[PBE] Y-Sc-Sn compound YScSn (space group I4/mmm) (remark: without LO-TO splitting): highest phonon wavenumber at q = 0 (without LO–TO splitting) = 221 cm-1
[PBE+D3(BJ)] CGePb2 (space group P3m1) (remark: doubtful: it includes the strain energy of another functional's geometry): E_f = 1.0 eV atom⁻¹
[PBEsol] sodium iron cadmium arsenide Na2FeCdAs2 (space group P-4m2), AFM, alternating (110) planes: volumetric mass density = 4.881 g cm⁻³, average distance from each atom to its closest neighbor = 2.766 Å
[PBE] lead ruthenium oxide PbRu3O8 (space group C2/m), under uniaxial strain of -3% in the [001] direction: volume per atom = 12 Å3/atom
[PBE] Fe-Pt-Ni compound FePt2Ni (space group P4/mmm): D(E) averaged from about 0.2 eV below to about 0.2 eV above EF = 0.818 states/eV per atom, Fermi-surface average of vF = 3.544 10⁵ m/s, spin polarization P close to the Fermi level = -53.93 %, highest spin magnetic moment among all atomic sites = 3.085 μB
[PBEsol] tantalum vanadium oxide TaVO5 (space group I4mm): unit-cell parameter a = 5.094 Å, c lattice constant = 9.162 Å, volumetric mass density = 4.357 g cm⁻³, average distance from each atom to its closest neighbor = 1.799 Å
[SevenNet-0 (machine-learned potential)] Pd-Au-Sn compound Pd5AuSn2 (space group Amm2): compression modulus = 133 GPa
[GFN1-xTB (tight binding)] O2Ti-II (remark: without LO-TO splitting): highest phonon wavenumber at q = 0 (without LO–TO splitting) = 706 cm-1 [lab value: O2Ti (rutile, P42/mnm): highest zone-centre phonon = 826 cm⁻¹ (single crystal, B2g mode)]
[LDA] zirconium fluoride ZrF4 (space group Ccce), at 6 gigapascals: volume per atom = 11 Å3/atom [lab value: ZrF4 (P42/m) at ambient pressure: volume = 12.04 Å³/atom (293 K, diffraction)]
[PBEsol] Li9NP2 (space group R-3m), +3% (10-10) biaxial strain: frequency of the lowest Γ-point optical mode (negative values denote imaginary frequencies) = -61.49 cm-1
[PBE] tetragonal O3SrZr, under uniaxial strain of +0.8% in the [001] direction: volume per atom = 14 Å3/atom [lab value: unstrained O3SrZr (Pnma): volume = 13.79 Å³/atom (diffraction)]
[r²SCAN] Ir-Cu-Al compound IrCu3Al8 (space group C222), +2% (001) biaxial strain (remark: doubtful): strain-induced change in total energy = 7.215 meV per atom
[PBE] Br3Cl3Cs2Sn2 (space group P4mm): hole effective mass mh* harmonically averaged over directions = 0.075 m_0, ΔE relative to the P-4m2 configuration = -1.019 meV per atom
[optB88-vdW] Cu3Au-type Pt3Ti: E_f = -0.9 eV atom⁻¹
[B3LYP] scandium gallium aluminum oxide Sc2GaAlO6 (space group P-6m2), under uniaxial strain of -1.5% in the [1-100] direction: calculated direct gap Eg,dir = 5.518 eV
[PBE] In2GaAlO6 (space group R3), +1% uniaxial strain along [0001]: hole effective mass mh* harmonically averaged over directions = 1.707 m_0, strain-induced change in total energy = 0.591 meV per atom, σ_uniaxial (tensile > 0) = 2.003 GPa